First-principles data

Ru3Fe2AlO9 (space group Cmmm) by DFT (PBEsol) (remark: not the ground state; doubtful) -> volume 10.5 Å³ per atom
Pb₂SnZrO₆ (space group P4/mmm) by SevenNet-0 (machine-learned potential) -> energy of formation -1.91 eV per atom
rutile (TiO₂), +1.5% biaxial strain in the (001) plane by DFT (PBE) -> hole mass (harmonic mean over directions) 5.687 m_e, energy relative to the unstrained cell 4.811 meV/atom, mean in-plane stress, positive in tension 4.679 GPa [measured: unstrained TiO2 (anatase, I41/amd): hole mass 0.8 m_e]
LaSb₅O₁₂ (space group R3̄m), -2.4% biaxial strain in the (0001) plane by DFT (PBEsol) -> energy relative to the unstrained cell 12.96 meV/atom, mean in-plane stress, positive in tension -6.190 GPa
In8PAs7 (space group I-42m), at 1 GPa by GFN1-xTB (tight binding) -> volume 27.4 Å³ per atom
TiSiO4 (space group P2) by rigid-ion Morse (force field) -> volume 15.5 Å³ per atom
ε-FeSi, +1% biaxial strain in the (111) plane, other dimensions held by HSE06 hybrid DFT (remark: doubtful: the k-points may have missed a band edge, or a crossing of bands) -> computed band gap 1.45 eV [measured: unstrained FeSi (P213): band gap 0.04 eV (approximate value, correlation-induced gap)]
Sr₂AlTaO₆ (space group P4/mmm) by r2SCAN meta-GGA -> energy of formation -3.35 eV per atom
Pb₂SrP₂O₈ (space group R3̄m), on the lattice of Ba2SrP2O8 by HSE06 hybrid DFT -> computed smallest direct gap 5.372 eV
InAlP₂ (space group P4̄m2), -0.5% biaxial strain in the (001) plane by GW (G₀W₀@PBE) -> computed band gap 2.19 eV [measured: In0.5Al0.5P (zincblende random alloy, F-43m): smallest direct gap 2.6 eV (film, low-temperature optical absorption)]
CoNiCuAl₃ (space group Pm) by MACE-MPA-0 (machine-learned potential) (remark: without LO-TO splitting) -> top optical phonon 350 cm⁻¹
Cd₂Na (space group P6₃/mmc), at 6 GPa by r2SCAN meta-GGA -> volume 20.1 Å³ per atom
Mo₂SSe₂Te (space group P3m1), P3m1 order with 27% unlike pairs by DFT (PBE) (remark: doubtful: it includes the strain energy of another functional's geometry) -> energy of formation -0.55 eV per atom
Hf2GeSiO8 (space group C2) by DFT (PBEsol) -> volume 23.8 Å³ per atom
Cu3Pt (space group Imm2), on the lattice of Ru3Pt by DFT (PBEsol) -> mean distance to the nearest neighbour 2.661 Å, mean distance from the Cu site to its 12 nearest neighbours 2.688 Å
Y₂Sc₃N₅ (space group C2/m) by DFT (PBEsol) -> volume 12.4 Å³ per atom
Ta₅N₆ (space group P6₃/mcm), -0.8% uniaxial strain along [11-20] by DFT (PBE) (remark: doubtful) -> density of states within about 0.4 eV of the Fermi level 0.278 states/eV per atom
Ge₄SSe₂Te (space group Pm), +0.75% biaxial strain in the (001) plane by rVV10 -> lattice constant a 4.606 Å, lattice constant b 4.006 Å, lattice constant c 11.30 Å, density 4.844 g/cm³, mean distance to the nearest neighbour 2.586 Å, shortest distance from Te to its first shell of neighbours 2.781 Å
NiAl₂ (space group P3̄m1) by DFT-LDA -> resistivity times mean free path, ρλ (along c) 8.595 10⁻¹⁶ Ω m²
BaTiO3 (space group Pm-3m), on the lattice of BaZrO3 by DFT (PBE) -> computed band gap 1.40 eV [measured: unstrained BaTiO3 (Pm-3m): band gap 3.41 eV (thermal gap from high-temperature equilibrium conductivity (above 600 C), conductivity minimum vs PO2)]
Mg₆O₅S (space group P2/m), -0.75% uniaxial strain along [010] by HSE06@PBE -> computed smallest direct gap 3.132 eV
HgZn₂SeTe₂ (space group I4̄m2) by PET-OMat-S (machine-learned potential) -> bulk modulus 42 GPa
Ge₃Si₃N₈ (space group Pm), -1.5% biaxial strain in the (100) plane by DFT (PBE) -> lattice constant a 7.908 Å, lattice constant b 2.969 Å, lattice constant c 7.779 Å, density 4.309 g/cm³, mean distance to the nearest neighbour 1.762 Å, shortest distance from Ge to its first shell of neighbours 1.810 Å
fluorite-type CoSi₂ (space group Fm3̄m) by revPBE -> volume 13.0 Å³ per atom [measured: volume 12.87 Å³/atom (diffraction)]
NiPt (space group P3m1), spins ferromagnetic by DFT (PBEsol) -> density of states within about 0.4 eV of the Fermi level 1.483 states/eV per atom, spin polarisation near the Fermi level -51.48 %, largest spin moment on one atom 0.824 μB [measured: Ni0.5Pt0.5 (alloy, Fm-3m): ordered moment 0.28 μB (for Ni, magnetic diffuse neutron scattering)]
InAlAsSb (space group Pm) by B3PW91 (remark: doubtful: the run may have ended in a false, metastable or unconverged electronic or spin state) -> computed band gap 0.20 eV
MgGeAs₂ (space group I4̄2d), on the lattice of MgSiAs2 by DFT (PBEsol) -> elastic constant C13 62.54 GPa, elastic constant C33 70.42 GPa, elastic constant C44 36.85 GPa, Poisson's ratio (Hill average) 0.353, longitudinal speed of sound in a polycrystal 4.771 km/s, transverse speed of sound in a polycrystal 2.271 km/s
Ba5Fe2Cr3O14 (space group Cm) by PBE+U -> net moment 0.25 μB per atom
RuCo₃Si₄ (space group R3), +3% biaxial strain in the (0001) plane, other dimensions held by DFT (PBE) -> density of states within about 0.2 eV of the Fermi level 0.607 states/eV per atom, spin polarisation near the Fermi level -57.12 %, largest spin moment on one atom 0.311 μB, mean in-plane stress, positive in tension 12.11 GPa
orthorhombic LaInO3 (space group Pnma), +2% biaxial strain in the (001) plane by DFT (PBE) -> longest distance from In to its first shell of neighbours 2.255 Å, strain normal to the (001) plane -1.910 %
MnFePtCo₅ (space group Pmmm), -1% uniaxial strain along [010] by SCAN -> net moment 2.00 μB per atom
Au4In7Sb (space group R3m) by SevenNet-0 (machine-learned potential) -> energy of formation -0.22 eV per atom